DFT results

At the hybrid DFT (HSE06) level, Y2AsO3F3 in P-1 shows a calculated minimum direct band gap of 5.53 eV. According to hybrid DFT (HSE06), HgZnAsO4 in P-1 has a calculated minimum direct band gap of 4.01 eV. In experiments on BiOF (P4/nmm), the band gap is 3.4 eV. At the hybrid DFT (HSE06) level, BiOF in Pbcm shows a calculated minimum direct band gap of 4.41 eV. According to hybrid DFT (HSE06), xenotime-type LuAsO4 has a calculated minimum direct band gap of 6.02 eV. At the hybrid DFT (HSE06) level, Na5LiO2Se in P4/mmm shows a calculated minimum direct band gap of 2.36 eV. As measured, Ce3Pt3Sb4 (I-43d) has a band gap of 0.08 eV. At the DFT (r2SCAN) level, Ce3Pt3Sb4 in I-43d shows a calculated minimum direct band gap of 0.41 eV. According to hybrid DFT (HSE06), NaCaInSb2 in Cmc21 has a calculated minimum direct band gap of 0.51 eV and a D_calc of 4.80 g/cm³. Measurements on Pb2WO5 (C2/c) find a band gap of 3.4 eV (powder, UV/Vis reflectance edge). At the hybrid DFT (HSE06) level, Pb2WO5 in C2/m shows a calculated minimum direct band gap of 4.29 eV. According to hybrid DFT (HSE06), NaBeF3 in C2/c has a calculated minimum direct band gap of 9.64 eV. At the hybrid DFT (HSE06) level, orthorhombic ZnSiN2 in Pna21 shows a calculated minimum direct band gap of 5.17 eV. According to hybrid DFT (HSE06), Li2GeTe2 in P-3m1 has a calculated minimum direct band gap of 2.12 eV. At the DFT (r2SCAN) level, PbCu2Sn3S8 in R-3m shows a calculated minimum direct band gap of 1.12 eV. In the lab, AgNbO3 (Pbcm) shows an optical gap of 2.8 eV (roughly, at an unstated temperature, by optical absorption, on a polycrystal). According to hybrid DFT (HSE06), AgNbO3 in R-3 has a calculated minimum direct band gap of 3.98 eV. Experiment gives MgSc2Se4 (Fd-3m) an optical gap of 2.3 eV (a weak edge, below a stronger one near 2.8 eV, at 295 K, from a Tauc plot of absorption, on a powder). At the hybrid DFT (HSE06) level, spinel MgSc2Se4 in Fd-3m shows a calculated minimum direct band gap of 2.02 eV. At the hybrid DFT (HSE06) level, scheelite-type NaTcO4 in I41/a shows a calculated minimum direct band gap of 4.21 eV. According to r2SCAN+rVV10, Sn2SeBr2 in Pmn21 has a calculated minimum direct band gap of 1.35 eV. At the DFT (r2SCAN) level, SrHgS2 in I41/amd shows a calculated minimum direct band gap of 2.37 eV. When HgSO4 (Pmn21) is measured, the density is 6.47 g/cm³ (rhombic, 293 K). At the hybrid DFT (HSE06) level, HgSO4 in Pmn21 shows a calculated minimum direct band gap of 3.71 eV, a D_calc of 6.24 g/cm³ and a signed distance to the hull of all other phases (positive above) of -45 meV/atom. At the hybrid DFT (HSE06) level, CsGeTaS5 in P-1 shows a calculated minimum direct band gap of 1.71 eV. According to hybrid DFT (HSE06), La6UO12 in R-3 has a calculated minimum direct band gap of 3.76 eV. At the hybrid DFT (HSE06) level, NaBi3O4I2 in Amm2 shows a calculated minimum direct band gap of 3.11 eV, a D_calc of 7.46 g/cm³ and a signed distance to the hull of all other phases (positive above) of -23 meV/atom. According to hybrid DFT (HSE06), MgPoF6 in R-3 has a calculated minimum direct band gap of 6.73 eV. According to hybrid DFT (HSE06), TiWB2O8 in I-4m2 has a calculated minimum direct band gap of 3.77 eV and a calculated fundamental gap including spin–orbit effects of 3.68 eV. At the hybrid DFT (HSE06) level, TaI2Cl2 in Immm shows a calculated minimum direct band gap of 2.01 eV.